| compound | symmetry | experiment | functional | computed Eg [eV] |
|---|---|---|---|---|
| Sr2La2P3H | No. 123 | - | HSE06 hybrid DFT | 0.00 |
| Zn2TiSnO6 | No. 146 | - | HSE06 hybrid DFT | 4.46 |
| Ca5Si2N6 | No. 12 | - | DD-r2SCANH | 4.16 |
| RbKAsP2 | No. 69 | - | HSE06 hybrid DFT | 1.07 |
| CsGaSiO4 | No. 173 | - | HSE06 hybrid DFT | 5.98 |
| MoPoTe | No. 62 | - | r2SCAN meta-GGA | 0.94 |
| CsAsF4 | No. 4 | - | DD-r2SCANH with spin-orbit coupling | 9.01 |
| Sn2(BF4)F3 | No. 15 | - | HSE06 hybrid DFT | 5.18 |
| Ca3PbSe4 | No. 139 | - | evGW0 | 2.46 |
| KCd(CO3)F | P-6c2 | KCd(CO3)F (P-6m2): optical gap 5.46 eV (powder, UV-vis diffuse reflectance) | GW (G₀W₀@r2SCAN) | 6.25 |
| ordered Mg0.75Zn0.25O | No. 221 | - | HSE06 hybrid DFT | 4.21 |
| YP5O14 | No. 15 | - | r2SCAN meta-GGA | 6.30 |
| CaSiF6 | No. 146 | - | r2SCAN meta-GGA | 8.94 |
| Ta6NbGe | No. 25 | - | r2SCAN meta-GGA | 0.00 |
| CsK2Au3Sb2 | No. 166 | - | HSE06 hybrid DFT | 1.34 |
| KBr3 | No. 205 | - | r2SCAN+rVV10 | 2.51 |
| CoPS | P2/m | CoPS (pyrite-type derivative, tetragonal): band gap 0.4 eV (298 K) | r2SCAN meta-GGA | 0.00 |
| Li4SrP2 | P63/mmc | - | HSE06 hybrid DFT | 1.60 |
| Li2PtH6 | No. 225 | - | G0W0 with spin-orbit coupling | 4.91 |
| NaTaB2O6 | Cm | - | HSE06 hybrid DFT | 5.56 |
| KC4N3 | No. 2 | - | HSE06 hybrid DFT | 5.11 |
| TaBe2B2 | No. 139 | - | r2SCAN meta-GGA | 0.00 |
| Nb2B | No. 63 | - | r2SCAN meta-GGA | 0.00 |
| SrCaAg2P2 | P-3m1 | - | HSE06 hybrid DFT | 0.85 |